rock-salt CaO (space group Fm-3m) | DFT-PBEsol | mean atomic volume 13.6 Å^3/atom [observed: volume = 13.97 Å³/atom (293 K, diffraction)]
cristobalite-type boron phosphate, at 8 GPa | DFT-PBEsol | mean atomic volume 9.4 Å^3/atom [observed: BPO4 (I-4) at ambient pressure: volume = 10.38 Å³/atom (diffraction)]
antifluorite lithium telluride | DFT-PBE | mean atomic volume 23.0 Å^3/atom [observed: volume = 22.93 Å³/atom (diffraction)]
zinc-blende GaAs (space group F-43m), -0.5% uniaxial strain along [110] | PET-OMat-S (machine-learned potential) | mean atomic volume 23.8 Å^3/atom [observed: unstrained GaAs (F-43m): volume = 22.59 Å³/atom (diffraction)]
Hf2TaC2N (space group P-3m1) | DFT-PBE | mean atomic volume 11.9 Å^3/atom
rocksalt barium oxide, at 6 GPa | PET-OMAD-S (machine-learned potential) | mean atomic volume 19.5 Å^3/atom
B1 lead selenide | DFT-r2SCAN | mean atomic volume 29.5 Å^3/atom [observed: volume = 28.67 Å³/atom (298 K, diffraction)]
InAl2N3 (space group No. 156) | DFT-PBEsol | mean atomic volume 12.1 Å^3/atom
CsCl-type RhGa | optB88-vdW | mean atomic volume 14.2 Å^3/atom [observed: volume = 13.55 Å³/atom (diffraction)]
AuGa2 (space group No. 225), at 2.5 GPa | PBE+D3 | mean atomic volume 18.5 Å^3/atom [observed: AuGa2 (Fm-3m) at ambient pressure: volume = 18.57 Å³/atom (diffraction)]
C16 Al2Cu | DFT (LDA) | mean atomic volume 14.0 Å^3/atom [observed: volume = 14.96 Å³/atom (diffraction)]
LiNbO3-type lithium osmate | PET-OMAD-S (machine-learned potential) | mean atomic volume 9.7 Å^3/atom
Cd2BeSe3 (space group No. 119) | DFT (LDA) | mean atomic volume 23.1 Å^3/atom
LaAuGe (space group No. 186), +0.75% equibiaxial strain in (0001) | r2SCAN+SOC | mean atomic volume 23.9 Å^3/atom [observed: unstrained LaAuGe (P63mc): volume = 23.45 Å³/atom (diffraction)]
rocksalt sodium bromide, -2% uniaxial strain parallel to [001] | MACE-MPA-0 (machine-learned potential) | mean atomic volume 27.3 Å^3/atom [observed: unstrained NaBr (Fm-3m): volume = 26.65 Å³/atom (305 K, diffraction)]
Al2PAs (space group P-4m2), +1.5% biaxial strain in the (001) plane | RPBE | mean atomic volume 22.9 Å^3/atom
silicon carbide (SiC) (space group No. 156), at 5 GPa | DFT-PBEsol | mean atomic volume 10.1 Å^3/atom [observed: SiC (R3m) at ambient pressure: volume = 10.33 Å³/atom (diffraction)]
strontium nitride bromide (Sr2NBr) (space group No. 166) | DFT-PBEsol | mean atomic volume 23.9 Å^3/atom [observed: volume = 24.37 Å³/atom (diffraction)]
molybdenum (Mo) | DFT-PBE | mean atomic volume 15.8 Å^3/atom [observed: volume = 15.57 Å³/atom (diffraction)]
sodium azide (NaN3) (space group No. 166), +1.6% equibiaxial strain in (0001) | PET-OMAD-S (machine-learned potential) | mean atomic volume 15.0 Å^3/atom
ordered Sn0.5Ge0.5 (space group No. 216), +3% equibiaxial strain in (001) | DFT-PBEsol | mean atomic volume 29.4 Å^3/atom
gallium antimonide (GaSb), at 4 GPa | PET-MAD-S 1.6 (machine-learned potential) | mean atomic volume 27.0 Å^3/atom
Ga3P2As (space group No. 156) | DFT-PBEsol | mean atomic volume 20.9 Å^3/atom
rocksalt strontium sulfide (space group No. 225), +2.4% uniaxial strain parallel to [111] | DFT-r2SCAN | mean atomic volume 27.9 Å^3/atom [observed: unstrained SrS (Fm-3m): volume = 27.27 Å³/atom (diffraction)]